| crystal | symmetry | case | method | remark | atomic volume [Å³ per atom] | expt. |
|---|---|---|---|---|---|---|
| Zn$_2$Al$_2$S$_5$ | No. 164 | - | vdW-DF-C09 | - | 17.1 | - |
| Cs$_3$Ni$_2$F$_7$ | No. 139 | - | PBE+U | - | 17.6 | - |
| Pb2ZrGeN4 | Cm | -2% biaxial strain in the (100) plane | DFT (PBEsol) | - | 15.9 | - |
| Mo$_2$SSe$_3$ | No. 156 | - | GFN1-xTB (tight binding) | doubtful: it relaxed to a cell whose proportions differ from the given one's by over 8% | 19.6 | - |
| Li$_{14}$Mn$_2$O$_9$ | No. 147 | - | PBE+U | - | 9.7 | - |
| Cd$_2$STe | No. 156 | - | DFT-LDA | - | 28.8 | - |
| 4H-SiC | No. 186 | under 5 GPa | PBE+D3(BJ) | - | 10.1 | SiC (R3m) at ambient pressure: volume 10.33 Å³/atom (diffraction) |
| Co$_4$NiAl$_5$ | No. 83 | (001) biaxial strain, ε = -3.6% | DFT (PBEsol) | - | 11.2 | - |
| CsRbF$_2$ | No. 166 | - | PBE+D3 | - | 26.1 | - |
| Mn$_3$Fe$_5$ | No. 35 | under 12 GPa | MEAM (force field) | - | 11.2 | - |
| InGaSe$_2$ | No. 186 | (0001) biaxial strain, ε = -1% | PET-OMat-S+D3(BJ) (machine-learned potential) | - | 26.6 | - |
| Ga$_4$TeSe$_3$ | No. 10 | (001) biaxial strain, ε = +4.5% | r2SCAN+D3(BJ) | - | 27.7 | - |
| Y$_2$MgSe$_4$ | No. 156 | under 1.5 GPa | DFT (PBE) | - | 32.5 | - |
| BaEu3O4 | Pm-3m | - | DFT (PBE) | - | 17.7 | - |
| CsCl-type ZrCu | - | - | PET-OMat-S (machine-learned potential) | - | 17.4 | - |
| CuAl$_3$ | No. 123 | - | DFT (PBE) | - | 15.1 | - |
| BiSbSTe$_2$ | No. 160 | - | PBE+D3(BJ) | - | 29.6 | - |
| TiSiO$_4$ | No. 164 | - | DFT (PBE) | - | 20.8 | - |
| ScPb$_2$NbO$_6$ | No. 25 | +1% axial strain in the [010] direction | r2SCAN meta-GGA | - | 14.0 | - |
| CsPbCl$_3$ | No. 160 | - | DFT (PBEsol) | - | 35.4 | CsPbCl3 (Pm-3m): volume 35.22 Å³/atom (diffraction) |
| ZrVCSi | No. 160 | - | r2SCAN meta-GGA | - | 13.9 | - |
| SrCaTa$_2$O$_6$ | No. 44 | (001) biaxial strain, ε = -1.2% | PET-OMAD-S (machine-learned potential) | - | 12.4 | - |
| Hg$_2$AsCl | No. 160 | - | RPBE | - | 34.8 | - |
| PtPd3CuAl3 | P4mm | - | DFT (PBE) | - | 14.3 | - |
| LiNbO3-type ZnTiO$_3$ | No. 161 | - | SevenNet-0 (machine-learned potential) | - | 10.6 | - |
| PtCuAl | F-43m | - | PET-OMat-S (machine-learned potential) | - | 15.9 | - |
| zinc-blende HgSe | - | - | PBEsol+D3(BJ) | - | 28.9 | volume 28.07 Å³/atom (diffraction) |
| marcasite-type RuTe$_2$ | - | +1.2% axial strain in the [100] direction | TPSS | - | 23.3 | unstrained RuTe2 (Pnnm): volume 22.66 Å³/atom (diffraction) |
| Ni3Al4 | R-3m | - | LAK | - | 13.2 | - |
| Co2AsBr | P3m1 | at 4 GPa | rVV10 | - | 18.3 | - |
| AgZnBiS$_4$ | No. 82 | under 0.5 GPa | PET-MAD-S 1.6 (machine-learned potential) | - | 25.1 | - |
| Sn$_2$CGe | No. 6 | under 3 GPa | optB88-vdW | - | 20.0 | - |